r2SCAN predicts that AgIn₈Bi₂ [C2/m] has a computed band gap of 0.00 eV. r2SCAN gives LiAlSe₂ [R3m] a computed band gap of 1.34 eV. Experimentally, LiAlSe2 (Pna21) has a band gap of 3.6 eV (powder, optical band gap). PBEsol+DMFT gives Y3TiCo8 [R3m] (at 2.5 GPa) a computed band gap of 0.00 eV. HSE06 predicts that Ba₂IrO₆ [Fm-3m] (+4.5% biaxial strain in the (110) plane) (remark: doubtful: the cell isn't fully relaxed) has a computed band gap of 0.00 eV. HSEsol gives TiCuAgF8 [P3m1] (at 16 GPa) a computed band gap of 0.00 eV. HSE06 predicts that TaGe₂ [Pnma] (+1% uniaxial strain along [100]) has a computed band gap of 0.00 eV. As measured, unstrained TaGe2 (phase not stated) has a band gap of 0 eV (metallic, no gap). r2SCAN+D3(BJ) gives C14H12N2O4 [P-1] (-0.8% biaxial strain in the (001) plane) a computed band gap of 3.17 eV. WC predicts that Fe3N8 [R-3m] (spins parallel) has a computed band gap of 0.00 eV. rev-vdW-DF2 predicts that Zr₃S₃Se₂Te [Cm] has a computed band gap of 0.00 eV. HSE06 predicts that MgGeAs2 [I-42d] has a computed band gap of 1.49 eV. WC predicts that Fe₆GaGe [P4/mmm] (+3% biaxial strain in the (001) plane) has a computed band gap of 0.00 eV. WC predicts that TiAl3-type TaPd₃ (+2.4% uniaxial strain along [100], other dimensions held) has a computed band gap of 0.00 eV.